With DFT-LDA, we obtain for GaAs a calculated VBM–CBM gap of 0.45 eV. As measured, GaAs (F-43m) has a band gap of 1.43 eV (sphalerite, at Γ).

Calculations on WS2 (space group P21/c) with MACE-MPA-0 (machine-learned potential) yield a ΔE (vs. P42/mnm phase) of -9.32 meV per atom.

With DFT (PBEsol), we obtain for Sc2GaB3N6 (space group Cm) a calculated lowest direct bandgap of 1.078 eV.

With DFT-LDA, we obtain for h-BN (space group P63/mmc) a calculated lowest direct bandgap of 3.365 eV. Measurements on BN (hexagonal (layered), P63/mmc) find a smallest direct gap of 6.42 eV (film, 300 K, photocurrent excitation spectroscopy).

Calculations on Ba2SmCu3O7 (space group Pmmm) with r2SCAN meta-GGA yield a magnetic moment per atom of 0.33 μB per atom.

Calculations on TaBiBa2O6 (space group P4/mmm) (at p = 16 GPa) with DFT-LDA yield an electronic DOS in a window of about ±0.2 eV centered on the Fermi energy of 0.111 states/eV per atom.

With DFT (PBE), we obtain for TaZr (space group Cmmm) a formation energy of 0.15 eV/atom.

Calculations on HgNa2O2 (space group I4/mmm) ((001) in-plane biaxial strain of +0.8%) with WC yield an effective mass of electrons of 0.55 m0.

Calculations on Tl2BrI (space group P4/mmm) with DFT (PBEsol) (remark: without LO-TO splitting) yield a highest phonon wavenumber at q = 0 (without LO–TO splitting) of 67 1/cm.

Calculations on Al3CuCo2W2 (space group Pmmm) ((100) in-plane biaxial strain of -1.5%) with PET-OMat-S (machine-learned potential) (remark: doubtful: it relaxed to a cell whose proportions differ from the given one's by over 8%) yield an E_strain of 1.740 meV per atom and a half-trace of the in-plane stress tensor (compression negative) of -1.511 GPa.

Calculations on Sc2InN3 (space group Immm) (at 4 GPa) with DFT (PBE) yield a lattice parameter a of 3.232 Å, a b-axis lattice constant of 4.557 Å, a length of lattice vector c of 9.619 Å, a density of 5.786 g cm⁻³, an average nearest-neighbor distance of 2.234 Å and a minimum first-shell coordination distance d_min of Sc of 2.211 Å.

With HSE06@PBE, we obtain for Rb2FBr (space group P4/mbm) (at p = 8 GPa) a calculated VBM–CBM gap of 5.85 eV.